Computed values

At the r2SCAN+rVV10 level, RbCdAs (Pnma, orthorhombic) shows a volume of 26.8 A^3/atom.

At the r2SCAN+rVV10 level, NaScTe2 (P63/mmc, hexagonal) shows a volume of 28.9 A^3/atom.

According to DFT-r2SCAN, BaGeO2(SO4) (Cmcm) has a volume of 13.9 A^3/atom.

According to DFT-r2SCAN, CsSr4YAs4 (Pmc21, orthorhombic) has a volume of 34.7 A^3/atom.

According to DFT-r2SCAN, BaCaPd2O5 (P21, monoclinic) has a volume of 14.3 A^3/atom.

At the r2SCAN+U level, Li2NiO2 (Cmc21) shows a volume of 8.5 A^3/atom. Experimentally, Li2NiO2 (Immm) has a volume of 9.39 Å³/atom (diffraction).

According to DFT-r2SCAN, Tb2FeNiSi2 (Pmn21, orthorhombic) has a volume of 17.5 A^3/atom.

At the DFT-r2SCAN level, cubic BZO shows a volume of 14.9 A^3/atom. When it is measured, the volume is 14.73 Å³/atom (diffraction).

At the DFT-PBEsol level, NbFeB2 (Pnma, orthorhombic) shows a volume of 9.5 A^3/atom.

According to DFT-r2SCAN, NaCa6Mn7Te14 (P-3, trigonal) has a volume of 28.3 A^3/atom.

According to DFT-r2SCAN, Zr2Ge3 (C2221) has a volume of 18.7 A^3/atom.

According to DFT-r2SCAN, Sr3IrO5 (P-1, triclinic) has a volume of 14.7 A^3/atom.

At the DFT-r2SCAN level, BaAu2SiS4 (P422, tetragonal) shows a volume of 24.4 A^3/atom.

At the r2SCAN+U level, YMnO2(BO3) (Pmmn) shows a volume of 12.8 A^3/atom.

At the r2SCAN+rVV10 level, MoSn3As6 (P21, monoclinic) shows a volume of 21.8 A^3/atom.

According to DFT-r2SCAN, Sc2InN3 (P-3m1, trigonal) has a volume of 11.8 A^3/atom.